Within r2SCAN+U, manganese(II,III) oxide in No. 166 is found to have an average volume per atom of 11.5 A^3/atom. In the lab, Mn3O4 (I41/amd) shows a volume of 11.21 Å³/atom (diffraction). Within r2SCAN, KMnSb in No. 129 is found to have a net spin moment of 0.00 μ_B/atom. Within r2SCAN, MgMnBi in No. 11 is found to have a highest magnetic moment on any atom of 3.92 Bohr magnetons, a saturation magnetic polarisation J<sub>s</sub> of 0.00 T, a Fermi-level spin polarization magnitude of 0.0 % and a ferromagnetic stabilization energy relative to the lowest competing magnetic order of -7.6 meV per magnetic atom. Within PBE, hexagonal lithium peroxide is found to have a net spin moment of 0.00 μ_B/atom. Within r2SCAN linear response, TlMoCl6 in R3 (transition: Néel) is found to have a Curie-Weiss temperature from linear response of -297 K. Within r2SCAN, LaRh<sub>2</sub>Ge<sub>2</sub> in No. 139 is found to have a shear elastic modulus of 69 GPa and a modulus of elasticity in tension of 175 GPa. Within r2SCAN, Bi<sub>2</sub>Cu<sub>8</sub>S<sub>9</sub> in No. 166 is found to have a crystal density of 5.62 g/cm³, a crystal binding energy relative to isolated atoms of 3.56 eV/atom and an electronic density of states at the Fermi level N(E<sub>F</sub>) of 0.525 per eV per atom. Within r2SCAN, LiPrPtSn in No. 58 (remark: 4f moments left out) is found to have a net spin moment of 0.00 μ_B/atom. YNi<sub>4</sub>Sn in No. 191 was studied in r2SCAN, where its average volume per atom equals 15.2 A^3/atom. aluminum metaborate in No. 162 was studied in HSE06, where its theoretical E<sub>gap</sub> equals 8.13 eV. Rb<sub>2</sub>Sn<sub>2</sub>O<sub>3</sub> in No. 59 was studied in PBE, where its crystal density equals 4.40 g/cm³, its signed distance to the hull of all other phases (positive above) equals -67 meV per atom and its crystal binding energy relative to isolated atoms equals 3.88 eV/atom. BaMg<sub>2</sub>FeH<sub>8</sub> in No. 164 was studied in r2SCAN, where its ΔE<sub>f</sub> equals -0.44 eV/atom. Within r2SCAN, EuMnSi in P63/mmc is found to have a shear elastic modulus of 40.3 GPa and a modulus of elasticity in tension of 96 GPa. As<sub>6</sub>O<sub>5</sub>Cl<sub>8</sub> in No. 1 was studied in r2SCAN+D4, where its crystal density equals 3.01 g/cm³ and its signed distance to the hull of all other phases (positive above) equals 30 meV per atom. tetragonal sodium thioantimonate in No. 114 was studied in HSE06, where its theoretical E<sub>gap</sub> equals 3.10 eV. Sc2CuHg in Fm-3m was studied in r2SCAN, where its K<sub>0</sub> equals 93 GPa.